Q: What does r²SCAN+D4 give for 21R-silicon carbide (strained +2.25% in shear between [1-100] and [0001])?
A: The computed minimum direct band gap is 3.328 eV.
In the lab, unstrained SiC (cubic, F-43m) shows a smallest direct gap of 6.0 eV (300 K).

Q: What does GW (G₀W₀@r²SCAN) give for layered perovskite strontium pyroniobate [Cmc21, orthorhombic] (under biaxial strain of -4.5% in the (001) plane)?
A: The computed minimum direct band gap is 5.283 eV.
In the lab, unstrained Sr2Nb2O7 (layered perovskite, Cmc21) shows a band gap of 3.9 eV.

Task: estimate the evGW0@r²SCAN result for tetradymite Bi2Te2S.
Answer: computed minimum direct band gap 0.725 eV
When Bi2Te2S (R-3m) is measured, the band gap is 0.22 eV (polycrystal, from the Seebeck coefficient against temperature).

Q: What does HSE12s give for C16H10CdN4O2 [P-1, triclinic]?
A: The computed minimum direct band gap is 3.280 eV and the direction-averaged hole mass m_h (harmonic mean) is 2.410 m_0.

Task: estimate the GW (G₀W₀@r²SCAN) result for ZnAg2SiSSe3 [Cm, monoclinic] (under biaxial strain of +1.2% in the (001) plane).
Answer: computed minimum direct band gap 1.869 eV

Q: What does WC give for HgKPS4 [I-4, tetragonal]?
A: The computed minimum direct band gap is 2.369 eV.

Q: What does evGW0@r²SCAN give for Hf2CaBaO6 [P4/mmm, tetragonal]?
A: The computed minimum direct band gap is 5.899 eV.

Q: What does r²SCAN+D3(BJ) give for CdCuAgSiTe4 [I-4, tetragonal]?
A: The computed minimum direct band gap is 0.637 eV.

Task: estimate the PBEsol result for CaN6 [P21/m, monoclinic].
Answer: computed minimum direct band gap 3.395 eV

Q: What does DSH give for PbAg2C2O6 [P-3] (on the lattice of CaAg2C2O6)?
A: The computed minimum direct band gap is 5.377 eV.

Q: What does HSE06 give for CaTiF6 [Fm-3m] (+2% biaxial strain in the (001) plane)?
A: The computed minimum direct band gap is 6.938 eV, the E_strained − E_unstrained is 5.673 meV atom⁻¹ and the average in-plane normal stress (+ tensile, − compressive) is 2.886 GPa.

Q: What does HSE06 give for Zn4CsN2As [P4/mmm, tetragonal]?
A: The computed minimum direct band gap is 0.252 eV.

Q: What does rVV10 give for TaI3Br [C2/m]?
A: The computed minimum direct band gap is 0.419 eV.

Q: What does mBEEF give for CSi5 [C222] (remark: doubtful: the gap is so narrow that the bands may be crossed or inverted)?
A: The computed minimum direct band gap is 0.112 eV.

Q: What does HSE12 give for Cu3KRb2P2 [R-3m, rhombohedral]?
A: The computed minimum direct band gap is 2.367 eV and the median photon energy of the optical transitions is 4.837 eV.

Task: estimate the HSE06 result for AlInPSb [P3m1, trigonal].
Answer: computed minimum direct band gap 0.757 eV and direction-averaged hole mass m_h (harmonic mean) 0.224 m_0